Calculated properties

- trigonal ordered Mg0.5Hg0.5Se in P3m1, trigonal, -0.75% strain applied along the [1-100] axis: PW91 volume per atom 28.7 Å³ per atom
- rhombohedral GaAlO3 in R-3c, rhombohedral: LDA computed band gap 2.84 eV [measured: GaAlO3 (alloy, R-3c): band gap = 6.45 eV (film, XPS energy-loss onset)]
- MoTiSe3Te, isolated sheet, fixed ZrTiSe3Te cell: GGA-PBEsol computed band gap 0.00 eV
- hexagonal Zr3Co3Ge2Si in P-6, hexagonal: GGA-PBEsol density of states within about 0.2 eV of the Fermi energy 0.707 states/eV per atom, spin polarization around the Fermi energy 5.50 %, largest single-site spin moment (m_max) 0.204 μB
- K4AgAuSbAs in Cm: GGA-PBEsol formation energy per atom -0.43 eV per atom
- rock-salt ScN in Fm-3m, +3% biaxial strain in the (111) plane: LDA (remark: without LO-TO splitting) highest Γ-point phonon frequency 280 cm⁻¹ [measured: ScN (Fm-3m): highest zone-centre phonon = 340.7 cm⁻¹ (film, spectroscopic ellipsometry)]
- rhombohedral Co3Pd2Ni2 in R3m, rhombohedral, (0001)-plane biaxial strain: -1.6%: PET-OMat-S (machine-learned potential) total energy per atom referenced to zero strain 8.057 meV atom⁻¹, average in-plane normal stress (+ tensile, − compressive) -6.802 GPa
- monoclinic ordered Sn0.5Si0.5O2 in C2, monoclinic, +0.8% strain applied along the [010] axis: SevenNet-0 (machine-learned potential) total energy per atom referenced to zero strain 0.151 meV atom⁻¹, uniaxial normal stress (compression negative) 0.221 GPa
- trigonal ordered Sn0.375Si0.625 in P3m1, trigonal: PET-MAD-S 1.6 (machine-learned potential) G_H 32.70 GPa, Hill-averaged Young's modulus 83.66 GPa, elastic tensor component C11 103.0 GPa, elastic tensor component C12 42.32 GPa, elastic tensor component C13 34.80 GPa, elastic tensor component C33 142.0 GPa
- rock-salt InAs in Fm-3m, cubic: GGA-PBEsol density of states within about 0.2 eV of the Fermi energy 0.556 states/eV per atom, mean Fermi speed 8.501 10⁵ m/s, G_H 30.40 GPa, Hill-averaged Young's modulus 80.06 GPa, elastic tensor component C11 156.6 GPa, elastic tensor component C12 30.89 GPa [measured: InAs (F-43m): Young's modulus = 76 GPa (polycrystal); InAs (zincblende, F-43m): shear modulus = 31.4 GPa (isotropic polycrystal average)]
- orthorhombic AlB3N4 in Imm2, orthorhombic, pressure: 1 GPa: PBE+D3(BJ) longest Al–X distance (X = first-shell neighbor) 1.696 Å, volumetric change -2.797 %
- trigonal Al3P2As in P3m1, trigonal, [1-100], [11-20] shear strain component = +6.75%: LDA average nearest-neighbor distance 2.354 Å, shortest P–neighbor distance in the first coordination shell 2.346 Å, longest P–X distance (X = first-shell neighbor) 2.398 Å